First-principles data

r²SCAN+U gives orthorhombic K₅Cu₃O₄ in Cmcm a shear modulus of elasticity of 7 GPa and a modulus of elasticity of 20 GPa.
DFT-PBEsol gives hexagonal Li₆B₇C₅ in P-62m a shear modulus of elasticity of 109 GPa and a modulus of elasticity of 262 GPa.
r²SCAN+rVV10 gives sphalerite-type cadmium(II) telluride (temperature: 300, grain: 50) a LTC in the direction of easiest heat flow at 300 K from the phonon Boltzmann equation at the r2SCAN level of 5.50 W m-1 K-1, a Tr(κ_L)/3 of the isotopically pure material at 300 K (BTE, r2SCAN functional) of 5.64 W m-1 K-1, a four-phonon contribution to the total scattering rate of heat-carrying phonons at 300 K (BTE, r2SCAN) of 35.7 %, a MFP below which phonons contribute 50% of κ_lat at 300 K (r²SCAN, BTE) of 156.4 nm, a κ_ph,a (300 K, r2SCAN BTE) of 5.50 W m-1 K-1 and a κ_lat,b (300 K, BTE, r2SCAN) of 5.50 W m-1 K-1. Measurements on it find a thermal conductivity of 0.0628 W/(cm K) (zincblende, approximate).
DFT (r2SCAN) predicts that orthorhombic NbSbO₄ in Pna2₁ has a bulk modulus of 72 GPa.
DFT-PBEsol gives MgHfO2 in P63/mmc a heat of formation of -2.57 eV per atom.
r²SCAN+rVV10 gives rhombohedral PbSnTe₂ in R-3m (remark: without LO-TO splitting) an ω_max(Γ) of 111 cm^-1. In the lab, Pb0.5Sn0.5Te (alloy, cubic rocksalt, Fm-3m) shows a highest zone-centre phonon of 41.13 cm⁻¹ (300 K, inelastic neutron scattering).
DFT (r2SCAN) predicts that orthorhombic Fe₅Co₄Al in Amm2 has a cell volume per atom of 11.4 A^3/atom.
DFT (r2SCAN) predicts that orthorhombic ordered Na₁.₅Li₁.₅As in Cmce has a magnetic moment per atom of 0.00 μ_B/atom.
r²SCAN+U predicts that monoclinic Ba₂NiTeO₆ in C2/m has a largest site-resolved magnetic moment of 1.68 μ_B, a saturation magnetic polarisation J_s of 0.00 T and an energy change from FM to the most stable non-FM ordering of -11 meV per magnetic atom.
r²SCANh predicts that orthorhombic PtTiO₄ in Cmmm has a heat of formation of -1.98 eV per atom.
DFT (r2SCAN) predicts that monoclinic Cs₃Al₃OSe₄S in P2₁/c has a bulk modulus of 21 GPa.
DFT (r2SCAN) gives tetragonal LaRhC in P4₂/mmc a bulk modulus of 128 GPa.
DFT (r2SCAN) gives the (110) surface of AlTaO4 in I41md a surface energy σ of 1.32 J/m2.
G0W0@r²SCAN gives NaBiInF6 in F-43m a reduction in band dispersion at E_F by G₀W₀ corrections to r²SCAN of -8 %, an occupied quasiparticle bandwidth from one-shot GW on r2SCAN of 0.67 eV and a G0W0 quasiparticle weight at the Fermi level (r2SCAN starting point) of 0.57.
r²SCAN+rVV10 predicts that monoclinic Tl₂PdAs₄Se₆S₂ in Cm has a density of 5.66 g/cc, an energy above the convex hull of competing phases of 34 meV/atom and a cohesive energy of 3.15 eV per atom.
phonons alone in r²SCAN, at 300 K predicts that hexagonal V₂CAs in P6₃/mmc (spin-orbit: if heavy) has an intrinsic (phonon-limited) resistivity ρ_e-ph at T = 300 K (r²SCAN plus SOC correction, if any) of 29.25 μΩ cm and an electron λ_mfp (300 K, r2SCAN, any SOC correction applied) of 4.4 nm.
DFT (r2SCAN) gives orthorhombic Ba₄Ge₄O₁₁ in Pmc2₁ a heat of formation of -2.42 eV per atom.
DFT (r2SCAN) predicts that tetragonal La₄Ni₃O₁₀ (La-4310) in I4/mmm (remark: the magnetic order is undecided) has a magnetic moment per atom of 0.05 μ_B/atom.
hybrid DFT (HSE06) gives monoclinic Pt₂Ga₂O₇ in P2/m a theoretical direct gap E_g^dir of 2.48 eV.
r²SCAN+rVV10 gives monoclinic Cs₂S₂O₅ in P2₁/m a highest zone-centre vibrational wavenumber excluding the longitudinal-optical (LO) shift of 1170 cm^-1, a position of the strongest Raman peak between 120 and 400 cm⁻¹ of 226 cm^-1, a dS/dΩ of the strongest Raman line within 120–400 cm⁻¹ of 171.5 10⁻⁹ per cm and steradian, an area of the most intense Raman band in the 120–400 cm⁻¹ range as a percentage of the full-spectrum area of 28 % and a differential Raman cross-section per unit volume summed over all non-LO lines between 120 and 400 cm⁻¹ of 295.9 10⁻⁹ per cm and steradian.
hybrid DFT (HSE06) predicts that monoclinic Cu₂HgSiTeS₃ in Cm has a theoretical band gap E_g of 1.21 eV.
phonons alone in r²SCAN, at 300 K predicts that orthorhombic CaGe in Cmcm (spin-orbit: if heavy) has an intrinsic (phonon-limited) resistivity ρ_e-ph at T = 300 K (r²SCAN plus SOC correction, if any) of 35.96 μΩ cm and an electron λ_mfp (300 K, r2SCAN, any SOC correction applied) of 9.4 nm.
DFT (r2SCAN) predicts that cubic Ge₄CO₆ in F-43m has a density of 3.99 g/cc, an energy above the convex hull of competing phases of 206 meV/atom and a cohesive energy of 4.93 eV per atom.
DFT (r2SCAN) predicts that UFeC2 in P4/nmm has a cell volume per atom of 11.6 A^3/atom.